Simulation summary

tetragonal Ca$_5$OSn$_3$ (I4/mcm) was studied in DFT-r2SCAN (remark: the magnetic order is undecided), where its largest site-resolved magnetic moment equals 0.06 μ_B, its saturation magnetization equals 0.02 T, its absolute spin polarisation at the Fermi level equals 28 % and its energy change from FM to the most stable non-FM ordering equals 1 meV per magnetic atom.
Within DFT-r2SCAN, orthorhombic Cu$_2$MnTe$_3$ (Imm2) is found to have a largest site-resolved magnetic moment of 4.09 μ_B, a saturation magnetization of 0.25 T, an absolute spin polarisation at the Fermi level of 44 % and an energy change from FM to the most stable non-FM ordering of 25 meV per magnetic atom.
Within r2SCAN+U, monoclinic BaGdKMo$_3$O$_{12}$ (Cc) (remark: the magnetic order is undecided) is found to have a largest site-resolved magnetic moment of 6.89 μ_B, a saturation magnetization of 0.00 T and an energy change from FM to the most stable non-FM ordering of 0.0 meV per magnetic atom.
Within DFT-r2SCAN, Mn4Fe2Ga3 (I4/mmm) is found to have a largest site-resolved magnetic moment of 3.45 μ_B, a saturation magnetization of 0.00 T, an absolute spin polarisation at the Fermi level of 0.00 % and an energy change from FM to the most stable non-FM ordering of -11 meV per magnetic atom.
triclinic Cu$_2$Li$_5$Ni$_3$O$_{10}$ (P$\bar{1}$) was studied in DFT-r2SCAN, where its largest site-resolved magnetic moment equals 0.95 μ_B and its saturation magnetization equals 0.00 T.
Within DFT-r2SCAN, cubic InN$_4$Nb$_3$ (Pm$\bar{3}$m) is found to have a largest site-resolved magnetic moment of 0.39 μ_B, a saturation magnetization of 0.00 T, an absolute spin polarisation at the Fermi level of 0.00 % and an energy change from FM to the most stable non-FM ordering of -25 meV per magnetic atom.
Within DFT-r2SCAN, hexagonal CdGdSn (P6$_3$/mmc) is found to have a largest site-resolved magnetic moment of 7.18 μ_B, a saturation magnetization of 0.00 T, an absolute spin polarisation at the Fermi level of 0.00 % and an energy change from FM to the most stable non-FM ordering of -13 meV per magnetic atom.
Experiment gives FeSiTb (P4/nmm) a saturation moment per atom of 1.37 μB (PbFCl type). Within DFT-r2SCAN, tetragonal FeSiTb (P4/nmm) (remark: 4f moments left out) is found to have a largest site-resolved magnetic moment of 2.36 μ_B, a saturation magnetization of 0.00 T, an absolute spin polarisation at the Fermi level of 0.00 % and an energy change from FM to the most stable non-FM ordering of -35 meV per magnetic atom.
Within DFT-r2SCAN, tetragonal IrRu$_8$ (I4/mmm) is found to have a largest site-resolved magnetic moment of 0.91 μ_B, a saturation magnetization of 0.70 T, an absolute spin polarisation at the Fermi level of 12 % and an energy change from FM to the most stable non-FM ordering of 29 meV per magnetic atom.
rhombohedral C$_3$N$_6$Yb$_2$ (R$\bar{3}$c) was studied in DFT-r2SCAN, where its largest site-resolved magnetic moment equals 0.86 μ_B, its saturation magnetization equals 0.14 T and its energy change from FM to the most stable non-FM ordering equals 4 meV per magnetic atom.
Within r2SCAN+U, triclinic Fe$_{10}$O$_{11}$ (P$\bar{1}$) is found to have a largest site-resolved magnetic moment of 3.94 μ_B, a saturation magnetization of 0.00 T and an energy change from FM to the most stable non-FM ordering of -54 meV per magnetic atom.
Within DFT-r2SCAN, orthorhombic Co$_6$Fe$_5$Mn (Immm) is found to have a largest site-resolved magnetic moment of 3.39 μ_B, a saturation magnetization of 2.42 T, an absolute spin polarisation at the Fermi level of 45 % and an energy change from FM to the most stable non-FM ordering of 127 meV per magnetic atom.
Within DFT-r2SCAN, Hf2MoIr (Fm-3m) (remark: the magnetic order is undecided) is found to have a largest site-resolved magnetic moment of 0.14 μ_B, a saturation magnetization of 0.03 T, an absolute spin polarisation at the Fermi level of 30 % and an energy change from FM to the most stable non-FM ordering of 2 meV per magnetic atom.
Within DFT-r2SCAN, tetragonal AuHf (P4/mmm) is found to have a largest site-resolved magnetic moment of 0.25 μ_B, a saturation magnetization of 0.00 T, an absolute spin polarisation at the Fermi level of 0.00 % and an energy change from FM to the most stable non-FM ordering of -8 meV per magnetic atom.
monoclinic BaO$_9$V$_4$ (P2/c) was studied in r2SCANh (remark: the magnetic order is undecided), where its largest site-resolved magnetic moment equals 0.79 μ_B and its saturation magnetization equals 0.00 T.
orthorhombic HfMgSc$_2$ (Pmm2) was studied in DFT-r2SCAN (remark: the magnetic order is undecided), where its largest site-resolved magnetic moment equals 0.49 μ_B, its saturation magnetization equals 0.00 T, its absolute spin polarisation at the Fermi level equals 0.00 % and its energy change from FM to the most stable non-FM ordering equals -3 meV per magnetic atom.
Within r2SCAN+U, orthorhombic AlO$_5$Ti$_2$ (Cmcm) (remark: the magnetic order is undecided) is found to have a largest site-resolved magnetic moment of 0.34 μ_B, a saturation magnetization of 0.13 T and an energy change from FM to the most stable non-FM ordering of 1 meV per magnetic atom.
Within r2SCAN+U, tetragonal LiNbNiO$_4$ (P4$_1$22) is found to have a largest site-resolved magnetic moment of 1.68 μ_B, a saturation magnetization of 0.00 T and an energy change from FM to the most stable non-FM ordering of -2 meV per magnetic atom.
tetragonal As$_4$MnSr$_4$ (P4$_2$/nmc) was studied in DFT-r2SCAN, where its largest site-resolved magnetic moment equals 3.37 μ_B, its saturation magnetization equals 0.13 T, its absolute spin polarisation at the Fermi level equals 100 % and its energy change from FM to the most stable non-FM ordering equals 32 meV per magnetic atom.
Within DFT-r2SCAN, Ba2NbO4 (I4/mmm) is found to have a largest site-resolved magnetic moment of 0.26 μ_B, a saturation magnetization of 0.00 T, an absolute spin polarisation at the Fermi level of 0.00 % and an energy change from FM to the most stable non-FM ordering of -10 meV per magnetic atom.
monoclinic CrO$_7$P$_2$ (P2$_1$) was studied in DFT-r2SCAN (remark: the magnetic order is undecided), where its largest site-resolved magnetic moment equals 1.71 μ_B, its saturation magnetization equals 0.19 T and its energy change from FM to the most stable non-FM ordering equals 6 meV per magnetic atom.
Within DFT-r2SCAN, orthorhombic Al$_4$Th$_3$ (Immm) (remark: the magnetic order is undecided) is found to have a largest site-resolved magnetic moment of 0.18 μ_B, a saturation magnetization of 0.07 T, an absolute spin polarisation at the Fermi level of 9 % and an energy change from FM to the most stable non-FM ordering of 3 meV per magnetic atom.
Within DFT-r2SCAN, thiospinel NiRh$_2$S$_4$ is found to have a largest site-resolved magnetic moment of 0.54 μ_B, a saturation magnetization of 0.00 T, an absolute spin polarisation at the Fermi level of 0.00 % and an energy change from FM to the most stable non-FM ordering of -5 meV per magnetic atom.
Within r2SCAN+U, GaV3O8 (Cm) (remark: the magnetic order is undecided) is found to have a largest site-resolved magnetic moment of 0.86 μ_B, a saturation magnetization of 0.17 T and an energy change from FM to the most stable non-FM ordering of 1 meV per magnetic atom.
Within DFT-r2SCAN, tetragonal As$_2$LaNi$_4$ (P4$_2$/mnm) (remark: the magnetic order is undecided) is found to have a largest site-resolved magnetic moment of 0.14 μ_B, a saturation magnetization of 0.06 T, an absolute spin polarisation at the Fermi level of 7 % and an energy change from FM to the most stable non-FM ordering of 1 meV per magnetic atom.
Fe3Pd5 (Cmmm) was studied in DFT-r2SCAN, where its largest site-resolved magnetic moment equals 3.43 μ_B, its saturation magnetization equals 1.20 T, its absolute spin polarisation at the Fermi level equals 56 % and its energy change from FM to the most stable non-FM ordering equals 25 meV per magnetic atom.
In the lab, GdPd (Cmcm) shows a saturation magnetisation of 2.02 T (CrB type, polycrystal, 3.95 K, vibrating sample magnetometer). Within DFT-r2SCAN, GdPd (Cmcm) (remark: the magnetic order is undecided) is found to have a largest site-resolved magnetic moment of 7.13 μ_B, a saturation magnetization of 1.89 T and an energy change from FM to the most stable non-FM ordering of 2 meV per magnetic atom.
In experiments on Y2Mn2O7 (Fd-3m), the saturation moment per atom is 0.4818 μB (powder, 5 K, magnetization versus field). Within r2SCAN+U, Y2Mn2O7 (Fd-3m) is found to have a largest site-resolved magnetic moment of 2.71 μ_B, a saturation magnetization of 0.57 T and an energy change from FM to the most stable non-FM ordering of 5 meV per magnetic atom.
orthorhombic Mn$_3$RhTi$_4$ (Pmmm) was studied in DFT-r2SCAN, where its largest site-resolved magnetic moment equals 1.55 μ_B, its saturation magnetization equals 0.16 T and its absolute spin polarisation at the Fermi level equals 72 %.
A15 SbTi$_3$ was studied in DFT-r2SCAN, where its largest site-resolved magnetic moment equals 0.59 μ_B, its saturation magnetization equals 0.42 T, its absolute spin polarisation at the Fermi level equals 3 % and its energy change from FM to the most stable non-FM ordering equals 13 meV per magnetic atom.
Within r2SCAN+rVV10, tetragonal Te$_4$V (P4/mcc) is found to have a largest site-resolved magnetic moment of 1.83 μ_B, a saturation magnetization of 0.00 T and an energy change from FM to the most stable non-FM ordering of -58 meV per magnetic atom.
Within r2SCAN+U, Ba2MnO3 (C2/c) is found to have a largest site-resolved magnetic moment of 3.85 μ_B, a saturation magnetization of 0.00 T and an energy change from FM to the most stable non-FM ordering of -91 meV per magnetic atom.